PdNiGe (#129)
functional: DFT-LDA
cell volume per atom: 13 Å³/atom

L12 VRh3, +1.2% uniaxial deformation along [001]
functional: PET-MAD-S 1.6 (machine-learned potential)
cell volume per atom: 13 Å³/atom
lab value: unstrained VRh3 (Pm-3m): volume 13.66 Å³/atom (diffraction)

CaYPt4Zn2 (#187)
functional: PET-OMat-S (machine-learned potential)
formation energy: -0.8 eV atom⁻¹

ordered MgSn0.5Ge0.5N2 (#31), -1.5% [100] uniaxial strain, lateral dimensions fixed
functional: DFT (PBEsol)
wavenumber of the lowest-lying optical phonon at the Brillouin zone centre (negative if imaginary): 98.54 cm^-1
direction-averaged optical dielectric constant: 5.587
long-wavelength refractive index n_∞ averaged over polarisation directions: 2.364

CaAl2C2 (P-3m1)
functional: TASK
electron effective mass: 0.39 m_e

lanthanum copper oxytelluride (#129)
functional: DFT (PBEsol)
wavenumber of the lowest-lying optical phonon at the Brillouin zone centre (negative if imaginary): 23.79 cm^-1

Ti5VCN5 (#156)
functional: DFT (PBEsol)
remark: without LO-TO splitting
highest-frequency Γ mode without LO–TO splitting: 683 cm^-1

3C-aluminum nitride, -1% uniaxial deformation along [110]
functional: DFT (PBEsol)
theoretical direct band gap: 4.019 eV
lab value: AlN (F-43m): smallest direct gap 5.93 eV (film, spectroscopic ellipsometry)

VMo (#123), 3/3 SL
functional: DFT (PBEsol)
⟨ρλ⟩ (orientational average): 6.603 10⁻¹⁶ Ω m²
basal-plane ρλ: 5.639 10⁻¹⁶ Ω m²
product of resistivity and electron mean free path along the c direction: 10.04 10⁻¹⁶ Ω m²
polycrystalline Poisson's ratio ν (Hill average): 0.354
longitudinal acoustic velocity (polycrystalline average): 6.280 km s⁻¹
isotropic aggregate V_S: 2.985 km s⁻¹

MnIrCoPb (#216), at 12 gigapascals
functional: HISS
wavenumber of the lowest-lying optical phonon at the Brillouin zone centre (negative if imaginary): 161.3 cm^-1

CdInAlSe3Te (#1), +2.4% uniaxial deformation along [100]
functional: PET-OMat-S (machine-learned potential)
cell volume per atom: 30 Å³/atom

ordered Hf0.75Zr0.25Ge (#8)
functional: r2SCAN meta-GGA
average DOS within approximately ±0.4 eV of the Fermi level: 0.344 states/eV per atom
maximum zone-centre vibrational frequency of the computational cell: 263.3 cm^-1
mixing enthalpy with respect to Cmcm ZrGe and Cmcm HfGe: 0.710 meV per atom

K2MgH3F (#71), at 6 gigapascals
functional: r2SCAN meta-GGA
wavenumber of the lowest-lying optical phonon at the Brillouin zone centre (negative if imaginary): 129.3 cm^-1
direction-averaged optical dielectric constant: 2.707
long-wavelength refractive index n_∞ averaged over polarisation directions: 1.645

Ti3MoCN3 (Pmm2)
functional: DFT (PBEsol)
remark: without LO-TO splitting
highest-frequency Γ mode without LO–TO splitting: 685 cm^-1

TaVPt6 (#65), ε_biax = +1.6% in the (001) plane
functional: DFT (PBEsol)
remark: without LO-TO splitting
highest-frequency Γ mode without LO–TO splitting: 195 cm^-1

Mo3WO12 (Cm), +2.4% biaxial strain in the (001) plane, other dimensions held
functional: DFT (PBEsol)
remark: without LO-TO splitting
highest-frequency Γ mode without LO–TO splitting: 971 cm^-1

MoSi2-type Au2Al (I4/mmm), +1.6% uniaxial strain along [110], other dimensions held
functional: DFT (PBEsol)
average DOS within approximately ±0.2 eV of the Fermi level: 0.244 states/eV per atom
mean Fermi velocity ⟨v_F⟩: 11.46 10⁵ m/s
energy difference ΔE with respect to the unstrained lattice: 2.545 meV per atom
axial stress under uniaxial loading (tensile positive): 2.931 GPa

NaS2F2 (#12)
functional: HSE06 hybrid DFT
elastic-constant Debye temperature T_D: 311.3 K

Ti3Ga2 (#166)
functional: PET-OMat-S (machine-learned potential)
bulk modulus: 114 GPa

Si4GeSn3 (P2)
functional: PET-MAD-S 1.6 (machine-learned potential)
bulk modulus: 62 GPa

Sc3Al2GaN6 (#156)
functional: DFT (PBEsol)
wavenumber of the lowest-lying optical phonon at the Brillouin zone centre (negative if imaginary): 78.93 cm^-1
direction-averaged optical dielectric constant: 6.149
long-wavelength refractive index n_∞ averaged over polarisation directions: 2.480
birefringence n_∥ − n_⊥ relative to the optic axis: -0.016

ordered Ba0.5Sr0.5La2CdO5 (#97)
functional: WC
remark: doubtful: it includes the strain energy of another functional's geometry
formation energy: -2.9 eV atom⁻¹

ordered GaP0.25As0.25Sb0.5 (#156)
functional: HSE06 hybrid DFT
theoretical direct band gap: 0.173 eV

NaTlS (#156)
functional: HSE06 hybrid DFT
remark: doubtful: it includes the strain energy of another functional's geometry
formation energy: -0.7 eV atom⁻¹